Task: estimate the DFT-PBEsol result for YSn2 (Cmce).
Answer: cell volume per atom 25.9 Å^3/atom

Q: What does GFN1-xTB (tight binding) give for trigonal ordered Sn$_{0.2}$Si$_{0.8}$C (P3m1)?
A: The electron band mass is 0.59 m₀.

Task: estimate the DFT (LDA) result for monoclinic Ti$_4$CN$_3$ (C2/m) (biaxially strained by +2.4% in the (001) plane).
Answer: DOS within ~0.2 eV of E$_F$ 0.371 states/eV per atom

Task: estimate the vdW-DF-C09 result for CsO (Immm) (+2% biaxial strain in the (100) plane, other dimensions held).
Answer: energy difference ΔE with respect to the unstrained lattice 4.747 meV per atom and avg. in-plane stress (+ = tension) 1.488 GPa

Q: What does DFT-PBE give for trigonal ordered W$_{0.5}$Mo$_{0.5}$N (P$\bar{3}$m1)?
A: The lattice parameter a is 2.854 Å, the lattice parameter c is 5.749 Å, the calculated density is 12.60 g cm⁻³, the mean distance to the closest neighbouring atom is 2.183 Å, the min. Mo–1NN distance is 2.193 Å and the maximum distance from Mo to its first-shell neighbors is 2.193 Å.

Task: estimate the MACE-MPA-0 (machine-learned potential) result for ZrWSn2Se4S4 (C2/m) (+1.5% biaxial strain in the (100) plane, other dimensions held).
Answer: energy difference ΔE with respect to the unstrained lattice 2.838 meV per atom and avg. in-plane stress (+ = tension) 1.156 GPa

Q: What does PET-OMat-S (machine-learned potential) give for MgBi2TiO6 (R3) (+0.8% biaxial strain in the (0001) plane)?
A: The cell volume per atom is 13.1 Å^3/atom.

Q: What does AM05 give for BaPt5 (P6/mmm) (+1% biaxial strain in the (11-20) plane, other dimensions held)?
A: The DOS within ~0.2 eV of E$_F$ is 0.653 states/eV per atom.

Task: estimate the r2SCAN+rVV10 result for Fe3O4 (Fd-3m) (at 8 GPa).
Answer: DOS within ~0.4 eV of E$_F$ 0.388 states/eV per atom, spin polarisation in the vicinity of the Fermi level -86.53 % and largest single-site spin moment (m$_{max}$) 3.730 μ_B
As measured, Fe3O4 (Fd-3m) at ambient pressure has an ordered moment of 3.82 μB (single crystal, for Fe, 298 K, A (tetrahedral) site, 1.2% Ti, room temperature uncertain).

Q: What does DFT-PBEsol give for cubic cobalt ferrite (CoFe$_2$O$_4$) (Fd$\bar{3}$m) (biaxially strained by +1% in the (001) plane)?
A: The calculated density is 6.018 g cm⁻³, the mean distance to the closest neighbouring atom is 1.899 Å, the min. Co–1NN distance is 1.891 Å, the maximum distance from Co to its first-shell neighbors is 1.891 Å and the relative change in the (001) interplanar spacing is -1.459 %.
Measurements on unstrained CoFe2O4 (spinel, Fd-3m) find a density of 5.29 g/cm³ (X-ray density).

Q: What does PW91 give for orthorhombic W$_2$MoO$_9$ (Cmmm) (biaxially strained by +1.6% in the (001) plane)?
A: The cell volume per atom is 15.8 Å^3/atom.

Q: What does SCAN give for monoclinic Bi$_2$RuFeO$_6$ (C2/m)?
A: The DOS within ~0.2 eV of E$_F$ is 0.303 states/eV per atom, the spin polarisation in the vicinity of the Fermi level is -90.32 % and the largest single-site spin moment (m$_{max}$) is 4.028 μ_B.

Q: What does SevenNet-0 (machine-learned potential) give for Ta2NbN3 (P-6)?
A: The B$_0$ is 292 GPa.

Task: estimate the DFT-PBEsol result for a sheet of MoSe2 (+2.4% uniaxial strain in its plane, at right angles to a shortest lattice vector, other dimensions held).
Answer: mean distance to the closest neighbouring atom 2.518 Å, thickness t measured between outermost atomic centres 3.300 Å, min. Mo–1NN distance 2.518 Å and maximum distance from Mo to its first-shell neighbors 2.534 Å

Task: estimate the GFN1-xTB (tight binding) result for 2H-WSe2 (P63/mmc) (-1.2% uniaxial strain along [0001]).
Answer: wavenumber of the lowest-lying optical phonon at the Brillouin zone centre (negative if imaginary) 26.36 1/cm

Q: What does rev-vdW-DF2 give for monoclinic HfTaC$_2$ (P2/m) (ordered P2/m structure)?
A: The DOS within ~0.4 eV of E$_F$ is 0.257 states/eV per atom.

Q: What does LAK give for tetragonal WCu (P4/nmm) (biaxially strained by +1.6% in the (100) plane)?
A: The cell volume per atom is 14.7 Å^3/atom.

Task: estimate the r2SCAN+rVV10 result for hexagonal yttrium nitride (YN) (P$\bar{6}$m2).
Answer: energy relative to the rock-salt phase 491.6 meV per atom

Q: What does DFT-r2SCAN give for a 2D slab of ordered Sb$_2$Se$_{1.5}$Te$_{1.5}$ (+4.5% equibiaxial in-plane strain)?
A: The mean distance to the closest neighbouring atom is 2.813 Å, the thickness t measured between outermost atomic centres is 7.006 Å, the min. Te–1NN distance is 2.864 Å and the maximum distance from Te to its first-shell neighbors is 3.360 Å.

Q: What does DFT (LDA) give for monoclinic HfVSe$_4$ (P2/m)?
A: The DOS within ~0.2 eV of E$_F$ is 0.555 states/eV per atom, the spin polarisation in the vicinity of the Fermi level is 54.71 % and the largest single-site spin moment (m$_{max}$) is 0.994 μ_B.

Q: What does DFT (LDA) give for trigonal SnSi$_5$Ge$_6$ (P3m1) (biaxially strained by +3% in the (0001) plane)?
A: The calculated electronic band gap is 0.00 eV.

Q: What does PET-OMAD-S+D3(BJ) (machine-learned potential) give for tetragonal ordered BeTe$_{0.5}$S$_{0.5}$ (P$\bar{4}$m2)?
A: The E$_f$ is -0.64 eV/atom.

Q: What does PET-OMat-S+D3(BJ) (machine-learned potential) give for Ga2TeSe (R3m) (+2.25% uniaxial strain along [1-100])?
A: The wavenumber of the lowest-lying optical phonon at the Brillouin zone centre (negative if imaginary) is 45.35 1/cm.

Q: What does PET-OMat-S (machine-learned potential) give for cubic ordered In$_{0.75}$Ga$_{0.25}$As (P$\bar{4}$3m)?
A: The cell volume per atom is 28.1 Å^3/atom.

Task: estimate the r2SCAN+D3(BJ) result for LaAlO3 (Cmcm).
Answer: calculated direct gap E$_g$,dir 5.012 eV
Experiment gives LaAlO3 (perovskite, R-3c) a band gap of 5.6 eV.

Task: estimate the PET-OMat-S (machine-learned potential) result for monoclinic ordered PtGe$_{0.5}$Si$_{0.5}$ (P2$_1$/m).
Answer: B$_0$ 154 GPa

Task: estimate the DFT (LDA) result for trigonal Ag$_5$Cu$_2$In$_5$ (P3m1).
Answer: DOS within ~0.4 eV of E$_F$ 0.349 states/eV per atom

Task: estimate the DFT-PBE result for δ-molybdenum mononitride (P6$_3$mc).
Answer: cell volume per atom 10.1 Å^3/atom
Measurements on it find a volume of 10.01 Å³/atom (diffraction).

Q: What does DFT-PBE give for orthorhombic Mn$_3$Ru$_3$In$_2$C$_2$ (Pmmm) (remark: not the ground state)?
A: The total magnetic moment per atom is 0.77 μB/atom.

Q: What does MACE-MPA-0 (machine-learned potential) give for trigonal Sn$_2$CGe (P3m1)?
A: The E$_f$ is 0.57 eV/atom.

Task: estimate the DFT-PBEsol result for tetragonal ordered AlAs$_{0.5}$Sb$_{0.5}$ (P$\bar{4}$m2).
Answer: cell volume per atom 25.9 Å^3/atom

Task: estimate the DFT (LDA) result for TaN (P-6m2).
Answer: calculated density 15.52 g cm⁻³, mean distance to the closest neighbouring atom 2.202 Å, lattice parameter a 2.907 Å, lattice parameter c 2.852 Å and minimum distance from Ta to any other atom 2.202 Å
As measured, TaN (P-6m2) has a = 2.94, c = 2.89 Å (single crystal, single-crystal XRD). As measured, TaN (hexagonal, P-62m) has a density of 14.36 g/cm³ (theoretical (X-ray) density).